Computed values

Within DFT (LDA), ZrTaZn (space group Imma) is found to have an average volume per atom of 18 Å³/atom.
Within MACE-MPA-0 (machine-learned potential), BaCo2GeP (space group I4mm) is found to have a modulus of rigidity (Hill average) of 39.42 GPa, a VRH Young's modulus of 101.5 GPa, a c$_{11}$ of 133.5 GPa, a c$_{12}$ of 43.90 GPa, a c$_{13}$ of 65.33 GPa and a c$_{33}$ of 103.2 GPa.
Within DFT-HSE06, MoNb$_2$Ru$_3$ (space group P4/mmm) is found to have a formation enthalpy of -0.1 eV per atom.
Within DFT-r2SCAN, RuCoNiAl3 (space group P4mm) (-2% biaxial strain in the (110) plane) is found to have a DOS within ~0.2 eV of E$_F$ of 0.338 states/eV per atom, a strain energy per atom of 13.80 meV/atom and a mean in-plane normal stress in the tension-positive convention of -9.509 GPa.
As measured, Ti2Cu3 (P4/nmm) has a formation enthalpy of -46.8 kJ/mol (calorimetry). Ti$_2$Cu$_3$ (space group C2/m) was studied in SG4, where its formation enthalpy equals 0.0 eV per atom.
MnGa$_2$O$_4$ (space group I$\bar{4}$) was studied in DFT-PBEsol, where its computed electronic band gap equals 0.3 eV.
HfZr3Pt2 (space group P4mm) was studied in mBEEF, where its average volume per atom equals 19 Å³/atom.
MgZn5Te6 (space group Pmm2) was studied in RS-DDH, where its computed direct band gap equals 2.289 eV.